{"formula": "AgCdCuS₄Si", "sg": "I4̄", "xc": "DFT-r2SCAN", "shear modulus [GPa]": 23, "modulus of elasticity [GPa]": 63}
{"formula": "HSbSr₂", "sg": "P4/mmm", "xc": "r2SCAN+rVV10", "bulk modulus K [GPa]": 35}
{"formula": "tetragonal Mn2Sb", "sg": "P4/nmm", "expt.": "volume 18.17 Å³/atom (diffraction)", "xc": "DFT-r2SCAN", "V/N [Å3/atom]": 18.8}
{"formula": "Mg3ZnS4", "sg": "P-43m", "xc": "DFT-r2SCAN", "r2SCAN-calculated ε_inf": 4.13}